Computed values

r²SCAN+U predicts that tetragonal Ba₂FeWO₆ (I4/mmm, No. 139) has a maximum local magnetic moment of 3.31 Bohr magnetons, a volume magnetization μ0M of 0.00 T and an E(lowest non-FM order) − E(FM) of -45.9 meV per magnetic atom. When Ba2FeWO6 (I4/m) is measured, the ordered moment is 3.49 μB (for Fe, 10 K, neutron powder diffraction).
r²SCAN+U predicts that monoclinic CsCoMnF₆ (C2/m, No. 12) (remark: the magnetic order is undecided) has a maximum local magnetic moment of 3.34 Bohr magnetons, a volume magnetization μ0M of 0.25 T and an E(lowest non-FM order) − E(FM) of -9 meV per magnetic atom.
GGA-PBE predicts that rhombohedral EuVN₂ (R-3m, No. 166) has a maximum local magnetic moment of 6.27 Bohr magnetons, a volume magnetization μ0M of 1.49 T and a spin polarization ratio at the Fermi energy (absolute value) of 20 %.
r²SCAN predicts that trigonal Cs₂Np₂F₁₃ (P-3, No. 147) has a maximum local magnetic moment of 1.38 Bohr magnetons, a volume magnetization μ0M of 0.00 T and a spin polarization ratio at the Fermi energy (absolute value) of 0.0 %.
r²SCAN+U gives tetragonal Ac₂FeAlO₆ (P4/mbm, No. 127) a maximum local magnetic moment of 3.91 Bohr magnetons, a volume magnetization μ0M of 0.00 T and an E(lowest non-FM order) − E(FM) of -196 meV per magnetic atom.
r²SCAN gives PaMn2P2 (Pnma) a maximum local magnetic moment of 2.86 Bohr magnetons, a volume magnetization μ0M of 0.00 T, a spin polarization ratio at the Fermi energy (absolute value) of 0.0 % and an E(lowest non-FM order) − E(FM) of -59.4 meV per magnetic atom.
r²SCAN+U predicts that Tl3MnF5 (P63/mcm) has a maximum local magnetic moment of 4.30 Bohr magnetons, a volume magnetization μ0M of 0.00 T and an E(lowest non-FM order) − E(FM) of -2 meV per magnetic atom.
r²SCAN+U gives trigonal Na₂FeO₃ (P-3m1, No. 164) a maximum local magnetic moment of 4.00 Bohr magnetons, a volume magnetization μ0M of 1.01 T, a spin polarization ratio at the Fermi energy (absolute value) of 29 % and an E(lowest non-FM order) − E(FM) of 115.3 meV per magnetic atom.
r²SCAN gives orthorhombic Ba₄Bi₂Cu₂O₉ (Pmmm, No. 47) (remark: the magnetic order is undecided) a maximum local magnetic moment of 0.20 Bohr magnetons, a volume magnetization μ0M of 0.00 T, a spin polarization ratio at the Fermi energy (absolute value) of 0.0 % and an E(lowest non-FM order) − E(FM) of -2 meV per magnetic atom.
r²SCAN+rVV10 gives rhombohedral Mn₃Cr₄As₂Te₆ (R-3m, No. 166) a maximum local magnetic moment of 4.29 Bohr magnetons, a volume magnetization μ0M of 0.93 T, a spin polarization ratio at the Fermi energy (absolute value) of 99 % and an E(lowest non-FM order) − E(FM) of 26 meV per magnetic atom.
r²SCAN gives YbTaO4 (C2/c) (remark: the magnetic order is undecided) a maximum local magnetic moment of 0.94 Bohr magnetons, a volume magnetization μ0M of 0.16 T and an E(lowest non-FM order) − E(FM) of 0.0 meV per magnetic atom. Measurements on YbTaO4 (M' monoclinic, P2/c) find a saturation moment per atom of 0.249 μB (powder, isothermal magnetization up to 14 T).
r²SCAN predicts that hexagonal YCo₃Ni₂ (P6/mmm, No. 191) has a maximum local magnetic moment of 1.88 Bohr magnetons, a volume magnetization μ0M of 0.83 T, a spin polarization ratio at the Fermi energy (absolute value) of 66 % and an E(lowest non-FM order) − E(FM) of 46 meV per magnetic atom.
r²SCAN predicts that cubic Ti₇Nb₉ (P-43m, No. 215) has a maximum local magnetic moment of 0.91 Bohr magnetons, a volume magnetization μ0M of 0.31 T, a spin polarization ratio at the Fermi energy (absolute value) of 20 % and an E(lowest non-FM order) − E(FM) of 42 meV per magnetic atom.
r²SCAN predicts that monoclinic Na₅Sc₃Mo₂Te₁₀ (C2/m, No. 12) has a maximum local magnetic moment of 2.35 Bohr magnetons, a volume magnetization μ0M of 0.00 T and an E(lowest non-FM order) − E(FM) of -9 meV per magnetic atom.
r²SCAN+U gives Al3MoO6 (R3) a maximum local magnetic moment of 1.73 Bohr magnetons, a volume magnetization μ0M of 0.00 T and an E(lowest non-FM order) − E(FM) of -3 meV per magnetic atom.
r²SCAN+U gives orthorhombic cobalt oxyfluoride (P2₁2₁2₁, No. 19) a maximum local magnetic moment of 2.84 Bohr magnetons, a volume magnetization μ0M of 0.00 T and an E(lowest non-FM order) − E(FM) of -174 meV per magnetic atom.